Calculated properties

With rVV10, we obtain for B2 lead selenide a mean Fermi velocity of 4.402 10⁵ m/s and an energy relative to the rocksalt structure of 234.2 meV/atom. With PBEsol, we obtain for YGaInN3 (space group P3m1) a static permittivity of 88. With PBE+D4, we obtain for In2AsSb (space group No. 115) a lowest optical phonon at the zone centre (negative if imaginary) of 38.69 cm⁻¹. Calculations on TiSi2NbC4 (space group P3m1) (-0.8% biaxial strain in the (0001) plane) with PBEsol yield a calculated band gap of 0.0 eV. Calculations on SrAl2PbO6 (space group P4/mmm) (at 2 GPa) with PET-OMAD-S (machine-learned potential) yield a volume of 11 Å³ per atom. With LDA, we obtain for GeSi3 (space group No. 156) a calculated band gap of 0.3 eV. With PBE0@PBE, we obtain for Ge3Si5 (space group Cm) (+1.5% uniaxial strain along [100]) a calculated band gap of 1.5 eV. With MACE-MPA-0 (machine-learned potential), we obtain for WSnSi (space group No. 63) a bulk modulus of 168 GPa. With revPBE, we obtain for nickel oxide (NiO) (space group No. 166) (uniaxial strain ∥ [0001]: +2.4%, transverse dimensions constant) a net moment of 0.0 μB per atom. With PBEsol, we obtain for PdBi (space group Fm-3m) a density of 11.72 g/cm³, a mean distance to the nearest neighbour of 2.816 Å, a lattice constant a of 5.633 Å and a mean distance from the Pd site to its 6 nearest neighbours of 2.816 Å. Measurements on PdBi (sobolevskite, P63/mmc) find a density of 11.88 g/cm³ (X-ray density). Calculations on TiCoAl2 (space group No. 139) with EAM (force field) (remark: doubtful: it relaxed to a cell whose proportions differ from the given one's by over 8%; without LO-TO splitting) yield a top optical phonon of 297 cm⁻¹. With PBEsol, we obtain for RbYCdN2 (space group No. 46) an energy of formation of -0.3 eV per atom. With PBE0@PBE, we obtain for LaYAl2O6 (space group No. 121) (+2.4% [110] uniaxial strain) a calculated band gap of 6.2 eV. With PET-OMAD-S (machine-learned potential), we obtain for In2GaAl4Sb7 (space group Imm2) a lowest optical phonon at the zone centre (negative if imaginary) of 33.52 cm⁻¹. With PET-OMAD-S (machine-learned potential), we obtain for Ti3Mo3C2N4 (space group P-3m1) a volume of 10 Å³ per atom. With GW (G0W0 from PBE), we obtain for r-BN (space group R3m) a calculated smallest direct gap of 6.409 eV. In the lab, BN (hexagonal (layered), P63/mmc) shows a smallest direct gap of 6.42 eV (film, 300 K, photocurrent excitation spectroscopy).